rock-salt SbSc, neutral antisite Sc on the Sb sublattice ($\mathrm{Sc_{Sb}}$), Sb-rich case, periodic cell with 32 atoms by DFT-PBE => defect formation enthalpy ΔH$_f$ 5.38 eV
ZnGeN2 (R-3m) by DFT (LDA) => atomic volume 9.2 Å³ per atom [expt.: ZnGeN2 (Pna21): volume = 11.40 Å³/atom (diffraction)]
MgCd2ZnS4 (P3m1) by PET-OMAD-S (machine-learned potential) => E$_f$ -0.86 eV per atom
NiPdSi$_2$ (Pmc2$_1$), (010)-oriented surface, slab thickness = 17.5 Å by DFT-PBEsol => surface energy per unit area 2.02 J/m²
SeTeW (R3m), 2D slab, 3L by PBE0@PBE (remark: doubtful: the step to a band edge, which was taken from another method's bands, may not hold here) => theoretical smallest valence-to-conduction band gap at the same k-point 1.467 eV
CuAu-type BiNa, (110)-oriented surface, slab thickness = 4.9 Å by optB88-vdW => surface energy per unit area 0.35 J/m²
ordered Ga$_{0.5}$Al$_{0.5}$Sb (Cm) by DFT-PBE => E$_f$ 0.04 eV per atom
MgNiO$_2$ (R$\bar{3}$m), (11$\bar{2}$0)-oriented surface, slab thickness = 6.0 Å by MACE-MPA-0 (machine-learned potential) => surface energy per unit area 1.92 J/m²
wurtzite AsIn (P6$_3$mc), (11$\bar{2}$0)-oriented surface, slab thickness = 6.4 Å by HSEsol (remark: doubtful: the step to a band edge, which was taken from another method's bands, may not hold here) => EA 4.05 eV [expt.: AsIn (cubic, F-43m): electron affinity = 4.9 eV]
γ-GaSe (R3m), Bi dopant on a Se site ($\mathrm{Bi_{Se}}$) (site 1 of 2), (0001)-oriented, in-plane biaxial strain of +2%, 1 of 14 sites doped by PBE+D3(BJ) => theoretical gap between the highest occupied and lowest unoccupied levels 0.000 eV
Ge$_2$SSb$_2$Se$_2$Te$_2$ (Cm) by DFT-PBE => atomic volume 29.7 Å³ per atom
Al$_2$Cu$_6$GaIn$_3$O$_{12}$ (P$\bar{3}$1m) by DFT-PBE => conduction-band effective mass 0.49 m_0
Ge$_2$PbSi (P3m1) by DFT-PBEsol => lattice parameter along the a axis 4.163 Å, lattice parameter c 13.86 Å
N$_3$NbTa$_2$ (R32), neutral Ta monovacancy ($\mathrm{V_{Ta}}$), 24-atom host supercell by DFT-r2SCAN (remark: doubtful: the moment doesn't fit the electron count, so bands are partly filled on this k-mesh) => M$_{tot}$ per cell 1.268 Bohr magnetons, highest spin magnetic moment among all atomic sites 0.102 Bohr magnetons
HfSb$_2$Zn (R3m), (11$\bar{2}$0)-oriented surface, slab thickness = 6.8 Å by DFT-PBE => theoretical electronic band gap 0.00 eV
Al$_8$TaTi$_3$ (Cm), neutral N interstitial defect ($\mathrm{N_{i}}$), 24-atom cell, chemical potentials of the pure elements by DFT-PBEsol => defect formation enthalpy ΔH$_f$ -1.32 eV